Computed values

## tetragonal manganese cobalt gallium arsenide (Mn2Co4GaAs) (P4/mmm)
r2SCAN meta-GGA results
volume: 11.5 Å^3/atom

## hexagonal sodium niobium sulfide (NaNbS2) (P63/mmc)
r2SCAN meta-GGA results
volume: 17.8 Å^3/atom
expt.: volume 17.81 Å³/atom (diffraction)

## monoclinic intermetallic Y3Ni2 (C2/m)
r2SCAN meta-GGA results
volume: 22.7 Å^3/atom
expt.: Y3Ni2 (P41212): volume 23.09 Å³/atom (diffraction)

## trigonal lithium uranium osmium oxide (LiUOsO6) (P-31c)
r2SCAN meta-GGA results
volume: 11.5 Å^3/atom

## Sc3AsSe3 (Pm-3m)
r2SCAN meta-GGA results
volume: 22.6 Å^3/atom

## RbInGa2 (Imm2)
r2SCAN meta-GGA results
volume: 28.4 Å^3/atom

## cubic cesium barium antimonide (CsBaSb) (F-43m)
r2SCAN meta-GGA results
volume: 52.8 Å^3/atom

## trigonal silver cobalt chromium oxide (Ag2CoCrO4) (P-3m1)
r2SCAN meta-GGA results
volume: 11.3 Å^3/atom